Simulation summary

According to DFT (r2SCAN), Hg1 Se2 Te2 Zn3 in Pmm2 has a calculated VBM–CBM gap of 0.78 eV.

According to DFT (PBEsol), Ge1 Mo1 Ti1 in R3m has a calculated VBM–CBM gap of 0.00 eV.

At the r2SCAN+rVV10 level, Al3 C3 La1 in P6$_{3}$/mmc shows a calculated VBM–CBM gap of 0.00 eV.

According to hybrid DFT (HSE06), F6 Nb1 Zr1 in Fm$\bar{3}$m has a calculated VBM–CBM gap of 0.00 eV.

According to DFT (PBEsol), zinc silicon nitride in R$\bar{3}$m has a calculated VBM–CBM gap of 2.23 eV.

According to DFT (r2SCAN), N5 Ti4 Zr1 in I4/mmm has a calculated VBM–CBM gap of 0.00 eV.

According to DFT (LDA), B4 Co1 Cr1 Ni2 in Pm has a calculated VBM–CBM gap of 0.00 eV.

According to PBEsol0, AgAuHgSiTe4 in I-4 has a calculated VBM–CBM gap of 0.87 eV.

According to DFT (LDA), aluminium trifluoride in Pm$\bar{3}$m has a calculated VBM–CBM gap of 7.58 eV. In the lab, AlF3 (R-3c) shows a band gap of 11.0 eV (approximate value).

At the HSE03 level, a 2D sheet of stannous sulfide (isotropic in-plane strain of +0.75%) shows a calculated VBM–CBM gap of 1.78 eV.

At the GLLB-SC level, H2SeO3 in P1 shows a calculated VBM–CBM gap of 7.15 eV.

At the PBE0@PBE level, Ge3 S2 Se2 Sn1 in Pm (biaxially strained by +2.4% in the (001) plane) shows a calculated VBM–CBM gap of 2.13 eV.

According to r2SCANh, Ge2 Hf1 O6 Zr1 in Pmm2 has a calculated VBM–CBM gap of 2.26 eV.

At the rev-vdW-DF2 level, Ag1 Al1 Li2 in F$\bar{4}$3m (at the lattice parameters of Li$_{2}$AgIn) shows a calculated VBM–CBM gap of 0.00 eV.

According to hybrid DFT (HSE06), cubic perovskite lead(II) titanate has a calculated VBM–CBM gap of 2.52 eV.

According to HSE06@PBE, Al2InGaO6 in R3 (+1.6% uniaxial strain along [11-20], other dimensions held) has a calculated VBM–CBM gap of 4.61 eV.

According to HSE06@PBE, Bi2 Ca2 O1 Sr2 in Imm2 has a calculated VBM–CBM gap of 1.49 eV.

According to GLLB-SC, β-cristobalite SiO2 in I-42d has a calculated VBM–CBM gap of 10.09 eV. When SiO2 (quartz, P3121) is measured, the band gap is 9.0 eV (approximate).

According to GLLB-SC, Ga2TeSe in P3m1 (+1.6% uniaxial strain along [11-20]) has a calculated VBM–CBM gap of 0.39 eV. Measurements on GaTe0.5Se0.5 (alloy, monoclinic, C2/m) find a band gap of 1.8 eV (nanostructure, photoluminescence).

According to hybrid DFT (HSE06), Cd4 S1 Se1 Te2 in P3m1 (ordered P3m1 structure with 20% unlike-atom pairs) has a calculated VBM–CBM gap of 0.92 eV.

According to GLLB-SC, trilithium bismuthide in P6$_{3}$/mmc has a calculated VBM–CBM gap of 1.14 eV. Experimentally, Li3Bi (Fm-3m) has a band gap of 0.7 eV (thermal gap).

At the DFT (PBEsol) level, D022 niobium trialuminide (biaxially strained by +2.25% in the (001) plane) shows a calculated VBM–CBM gap of 0.00 eV. Measurements on unstrained NbAl3 (tI8 (Al3Ti type), I4/mmm) find a band gap of 0 eV (a metal, no gap).

At the PBEsol0 level, cobalt(II) tantalate in P4$_{2}$/mnm (ferromagnetically ordered) shows a calculated VBM–CBM gap of 4.41 eV. Experiment gives CoTa2O6 (trirutile, P42/mnm) a band gap of 3.22 eV (powder, UV-Vis diffuse reflectance).

At the GW (G₀W₀@PBEsol) level, Ga1 In3 S1 Se3 in P3m1 shows a calculated VBM–CBM gap of 1.07 eV.

At the PBE0 level, elemental silicon shows a calculated VBM–CBM gap of 2.03 eV. In experiments on it, the band gap is 1.12 eV (cubic, 298 K).

According to HSE06@PBE, Li2TaNbO6 in C2 has a calculated VBM–CBM gap of 5.75 eV.

According to DFT (PBE), VMo3Ge4Si4 in Imm2 (+2.4% biaxial strain in the (001) plane) has a calculated VBM–CBM gap of 0.00 eV.

According to PBE0@PBE, rock-salt cadmium monosulfide in Fm$\bar{3}$m has a calculated VBM–CBM gap of 1.81 eV. In experiments on CdS (phase not stated), the band gap is 2.4 eV (bulk macrocrystals).

At the PW91 level, HfO2 in P42/nmc shows a calculated VBM–CBM gap of 4.59 eV. Experimentally, HfO2 (P21/c) has a band gap of 5.9 eV.

At the AM05 level, Hg1 N2 Ti2 in P4mm shows a calculated VBM–CBM gap of 0.00 eV.

According to r2SCAN+SOC, O6 Pb2 Zr1 in C222 (external pressure of 1.5 GPa) has a calculated VBM–CBM gap of 2.25 eV.

According to HSE06@PBE, Ga4TeSe2S in P3m1 (-3.6% biaxial strain in the (0001) plane, other dimensions held) has a calculated VBM–CBM gap of 0.83 eV.